DFT results

crystal, space group, case, theory, remark, result, lab value
LiAu5Al, P4/mmm, -, OFR2, -, formation enthalpy -0.33 eV per atom, -
Pt2Ag3, R-3m, -, r2SCAN meta-GGA, -, "near-Fermi-level density of states (DOS, window half-width ≈ 0.2 eV) 0.363 states/eV per atom", -
Ta3TiW4, P4/mmm, -, HSE06 hybrid DFT, without LO-TO splitting, ω_max(Γ) 271 cm-1, -
CaRhSn, P4/nmm, -, DFT (PBEsol), -, elastic tensor component C33 98.11 GPa; elastic tensor component C44 19.65 GPa; Hill-averaged Poisson ratio 0.299; isotropic aggregate VP 4.053 km/s; polycrystalline transverse sound velocity 2.169 km/s; θD from elastic constants 255.2 K, -
Ni2CuGa3, P-3m1, -, r2SCAN meta-GGA, without LO-TO splitting, ω_max(Γ) 223 cm-1, -
Cu3Au-type Pt3In, -, biaxially strained by +1.6% in the (111) plane, r2SCAN+D3(BJ), -, V/N 16.2 Å^3/atom, unstrained Pt3In (Pm-3m): volume = 15.86 Å³/atom (diffraction)
NiAuSn, I4/mmm, -, DFT (PBEsol), -, elastic tensor component C33 215.1 GPa; elastic tensor component C44 18.46 GPa; Hill-averaged Poisson ratio 0.397; isotropic aggregate VP 3.712 km/s; polycrystalline transverse sound velocity 1.538 km/s; θD from elastic constants 201.6 K, -
Sn2STe, Cm, -, r2SCAN meta-GGA, -, V/N 29.3 Å^3/atom, -
ScCuSi, P6_3/mmc, biaxially strained by -0.8% in the (0001) plane, r2SCAN meta-GGA, -, ε⊥ (normal to the (0001) plane) 1.104 %, -
Fe2C, I4/mcm, -, SOGGA, -, V/N 8.3 Å^3/atom, -
LaLiSTe, R-3m, -, r2SCAN meta-GGA, without LO-TO splitting, ω_max(Γ) 312 cm-1, -
Cu2HgSnSSe3, Cm, -, HISS+SOC, -, direction-averaged hole mass mh (harmonic mean) 0.239 mₑ, -
Ti2MoSn, P4/mmm, -, r2SCAN+rVV10, -, formation enthalpy -0.36 eV per atom, -
LiY4Zn2Al, R-3m, -, PET-OMAD-S (machine-learned potential), -, Hill shear modulus 26.31 GPa; isotropic Young's modulus in the Voigt–Reuss–Hill (VRH) scheme 67.33 GPa; elastic tensor component C11 99.77 GPa; elastic tensor component C12 34.38 GPa; elastic tensor component C13 21.05 GPa; elastic tensor component C33 106.2 GPa, -
HfMnCoRh, F-43m, -, DFT (PBEsol), -, net magnetization 1.22 μB/atom, -
TaRhCoCu, F-43m, -, HISS, without LO-TO splitting, ω_max(Γ) 243 cm-1, -
MgZn4O5, I-4, -, r2SCAN+D3(BJ)-ATM, -, V/N 11.7 Å^3/atom, -
MgZn3Zr4Rh4, I4mm, -2.4% strain applied along the [001] axis, PET-OMat-S (machine-learned potential), -, softest optical mode frequency at q = 0 (negative if unstable) 61.46 cm-1, -
FeGa, Pm-3m, -, HISS, "doubtful: the run may have ended in a false, metastable or unconverged electronic or spin state; without LO-TO splitting", ω_max(Γ) 213 cm-1, -
1T-zirconium ditelluride, P-3m1, +1.5% strain applied along the [1-100] axis, LDA (VWN), -, "near-Fermi-level density of states (DOS, window half-width ≈ 0.2 eV) 0.319 states/eV per atom; average Fermi velocity 4.208 10⁵ m/s", -
ScAuS2, P3m1, -, PET-MAD-S 1.6 (machine-learned potential), -, V/N 20.6 Å^3/atom, -
BeCd2Te3, P3m1, -, DFT (PBEsol), -, formation enthalpy -0.29 eV per atom, -
RbF2, I4/mmm, -, DFT (PBEsol), -, V/N 18.5 Å^3/atom, -
LaLu3O6, Pmn2_1, biaxially strained by +2% in the (100) plane, r2SCAN meta-GGA, -, V/N 13.3 Å^3/atom, -